DFT results

V3CN2 (C2/m) by BLYP (remark: doubtful: it includes the strain energy of another functional's geometry) → ΔEf -0.97 eV/atom
cubic CuPt7 (Fm-3m, #225), +0.5% [110] uniaxial strain by DFT (PBE) → D(E) averaged from about 0.2 eV below to about 0.2 eV above EF 1.171 states/eV per atom
monoclinic AlSb (Cm, #8), initial symmetry: Cm (No. 8) by DFT-LDA (remark: doubtful) → relative energy E_rel (reference: P1 structure) -4.72 meV atom⁻¹
6H-SiC (P63mc), +0.5% biaxial strain in the (0001) plane by GFN1-xTB (tight binding) → effective mass of electrons 0.61 m0 [experimental value: unstrained SiC (6H, P63mc): electron mass 0.69 m_e]
B2 NiGa, (110)-plane biaxial strain: -3% by DFT-LDA → D(E) averaged from about 0.2 eV below to about 0.2 eV above EF 0.394 states/eV per atom, ⟨vF⟩ 7.653 10⁵ m/s, energy difference ΔE with respect to the unstrained lattice 22.84 meV atom⁻¹, avg. in-plane stress (+ = tension) -11.24 GPa
CaY2SnS6 (P-6m2) by DFT (PBE) → crystallographic density Dx 3.367 g/cc, average nearest-neighbour interatomic distance 2.603 angstrom, a 4.518 angstrom, lattice parameter c 14.75 angstrom, Ca-site bond length averaged over the 5 nearest neighbours 2.662 angstrom
rhombohedral Al2InGaO6 (R3, #146), ε = +1.6% along [11-20], all other strain components zero by DFT (PBEsol) (remark: doubtful) → mh* (harmonic average over directions) 1.676 m0
LaRhSi3 (I4mm) by DFT (PBE) → ΔEf -0.84 eV/atom
InCuSnBi (P3m1) by PET-OMat-S (machine-learned potential) → lowest ω_opt(Γ) (< 0 if imaginary) 69.33 cm-1
β-CoAl by MS2 → D(E) averaged from about 0.2 eV below to about 0.2 eV above EF 0.324 states/eV per atom, ⟨vF⟩ 3.018 10⁵ m/s
monoclinic GdFe2Ni6Si3 (C2/c, #15) by PBE+U → atomic volume 12.5 Å^3/atom
monoclinic TaVO5 (Pm, #6), at p = 3 GPa by DFT (PBE) → a 3.796 angstrom, b 3.633 angstrom, lattice parameter c 6.353 angstrom, crystallographic density Dx 5.971 g/cc, average nearest-neighbour interatomic distance 1.825 angstrom, min. Ta–1NN distance 1.908 angstrom
hexagonal Pd2Pb (P63/mmc, #194) by DFT (PBE) → D(E) averaged from about 0.4 eV below to about 0.4 eV above EF 0.698 states/eV per atom
MgAl2HfO6 (Imm2) by SevenNet-l3i5 (machine-learned potential) (remark: without LO-TO splitting) → highest phonon wavenumber at q = 0 (without LO–TO splitting) 725 cm-1
B2 NiAl by vdW-DF-cx → D(E) averaged from about 0.2 eV below to about 0.2 eV above EF 0.410 states/eV per atom
fcc Ti by DFT-LDA → D(E) averaged from about 0.4 eV below to about 0.4 eV above EF 1.645 states/eV per atom
hexagonal ZrN (P63/mmc, #194), -1.5% equibiaxial strain in (0001), other strain components zero by DFT (PBE) (remark: without LO-TO splitting) → highest phonon wavenumber at q = 0 (without LO–TO splitting) 634 cm-1
trigonal K3ClI2 (P-3m1, #164) by PBE0 → calculated electronic band gap 5.51 eV
tetragonal ZrO2 (P42/nmc, #137), at p = 5 GPa by PET-OMat-S+D3(BJ) (machine-learned potential) → atomic volume 11.0 Å^3/atom [experimental value: ZrO2 (P42/nmc) at ambient pressure: volume 11.16 Å³/atom (diffraction)]
MgZnO2 (P-4m2) by DFT (PBE) → calculated smallest direct gap 1.905 eV [experimental value: MgZnO2 (alloy, P63mc): band gap 4.5 eV (film)]
orthorhombic HfAlB4 (Pmmm, #47) by DFT (PBE) → D(E) averaged from about 0.2 eV below to about 0.2 eV above EF 0.145 states/eV per atom
rhombohedral Ca2LaFeO6 (R-3, #148) by PET-OMat-S (machine-learned potential) (remark: without LO-TO splitting) → highest phonon wavenumber at q = 0 (without LO–TO splitting) 543 cm-1
cubic FeIrMn2 (Fm-3m, #225) by DFT (PBE) → net spin moment 1.76 μ_B/atom
tetragonal Ti2AuCuSi4 (P-4m2, #115), at p = 15 GPa by DFT (PBEsol) → D(E) averaged from about 0.2 eV below to about 0.2 eV above EF 0.432 states/eV per atom